Within PBEsol, Be4Mn7Si10 (I4/mmm, No. 139) (remark: the magnetic order is undecided) is found to have a largest local moment of 1.17 μ_B, a magnetisation μ_0M of 0.06 T, an abs((N_↑ − N_↓)/(N_↑ + N_↓)) at E_F of 49 % and an energy of the lowest non-ferromagnetic order relative to the ferromagnetic state of 0.0 meV per magnetic atom.

Within r²SCAN, Mn3Ge2Sb (P63/mmc) is found to have a largest local moment of 3.53 μ_B, a magnetisation μ_0M of 1.05 T, an abs((N_↑ − N_↓)/(N_↑ + N_↓)) at E_F of 11 % and an energy of the lowest non-ferromagnetic order relative to the ferromagnetic state of 83.2 meV per magnetic atom.

RhMnSb (P4/nmm, No. 129) was studied in PBE, where its largest local moment equals 3.63 μ_B, its magnetisation μ_0M equals 0.81 T, its abs((N_↑ − N_↓)/(N_↑ + N_↓)) at E_F equals 16 % and its energy of the lowest non-ferromagnetic order relative to the ferromagnetic state equals 61 meV per magnetic atom. In experiments on RhMnSb (C1_b half-Heusler, F-43m), the saturation moment per atom is 1.21 μB.

OsCl5 (C2/m, No. 12) was studied in r²SCAN+rVV10, where its largest local moment equals 1.42 μ_B, its magnetisation μ_0M equals 0.00 T and its energy of the lowest non-ferromagnetic order relative to the ferromagnetic state equals -55 meV per magnetic atom.

CoKF3 (Pm-3m, No. 221) was studied in r²SCAN+U, where its largest local moment equals 2.63 μ_B, its magnetisation μ_0M equals 0.00 T and its energy of the lowest non-ferromagnetic order relative to the ferromagnetic state equals -48 meV per magnetic atom. Experiment gives CoKF3 (P4/mmm) an ordered moment of 3.33 μB (powder, for Co, neutron diffraction).

Li3CoMn2O6 (C2) was studied in r²SCAN+U, where its largest local moment equals 3.34 μ_B, its magnetisation μ_0M equals 0.00 T and its energy of the lowest non-ferromagnetic order relative to the ferromagnetic state equals -8 meV per magnetic atom.

Within r²SCAN+U, RbCoF4 (Cm) (remark: the magnetic order is undecided) is found to have a largest local moment of 3.08 μ_B, a magnetisation μ_0M of 0.17 T and an energy of the lowest non-ferromagnetic order relative to the ferromagnetic state of -78 meV per magnetic atom.

MnLiSiO4 (Cmcm, No. 63) was studied in r²SCAN+U, where its largest local moment equals 3.31 μ_B, its magnetisation μ_0M equals 0.00 T and its energy of the lowest non-ferromagnetic order relative to the ferromagnetic state equals -2 meV per magnetic atom.

BeCoB (P-62m, No. 189) was studied in r²SCAN, where its largest local moment equals 0.72 μ_B and its abs((N_↑ − N_↓)/(N_↑ + N_↓)) at E_F equals 14 %.

Within r²SCAN+rVV10, MnNi2P2 (Fmmm) is found to have a largest local moment of 4.19 μ_B, a magnetisation μ_0M of 0.00 T, an abs((N_↑ − N_↓)/(N_↑ + N_↓)) at E_F of 0.0 % and an energy of the lowest non-ferromagnetic order relative to the ferromagnetic state of -7.2 meV per magnetic atom.

MnMg2O3 (P-3m1, No. 164) was studied in r²SCAN+U, where its largest local moment equals 4.23 μ_B, its magnetisation μ_0M equals 0.00 T and its energy of the lowest non-ferromagnetic order relative to the ferromagnetic state equals -49 meV per magnetic atom.

Within r²SCAN, Rb2IrTe2 (Immm) (remark: the magnetic order is undecided) is found to have a largest local moment of 0.54 μ_B, a magnetisation μ_0M of 0.06 T, an abs((N_↑ − N_↓)/(N_↑ + N_↓)) at E_F of 8 % and an energy of the lowest non-ferromagnetic order relative to the ferromagnetic state of 0.0 meV per magnetic atom.

Within r²SCAN, Fe2CoSiN4 (I-42m, No. 121) is found to have a largest local moment of 3.37 μ_B.

Within r²SCAN, YFe4Ge2 (P42/mnm) is found to have a largest local moment of 2.70 μ_B, a magnetisation μ_0M of 1.09 T, an abs((N_↑ − N_↓)/(N_↑ + N_↓)) at E_F of 31 % and an energy of the lowest non-ferromagnetic order relative to the ferromagnetic state of 53 meV per magnetic atom. Experiment gives YFe4Ge2 (Pnnm) an ordered moment of 0.63 μB (polycrystal, for Fe, 1.5 K, neutron powder diffraction).

VCsOF3 (P4bm, No. 100) was studied in r²SCAN+rVV10, where its largest local moment equals 0.73 μ_B, its magnetisation μ_0M equals 0.00 T and its energy of the lowest non-ferromagnetic order relative to the ferromagnetic state equals -10.5 meV per magnetic atom.

Within PBE, Ag2Cs5F8 (C2/m, No. 12) is found to have a largest local moment of 0.50 μ_B, a magnetisation μ_0M of 0.03 T and an energy of the lowest non-ferromagnetic order relative to the ferromagnetic state of 0.0 meV per magnetic atom.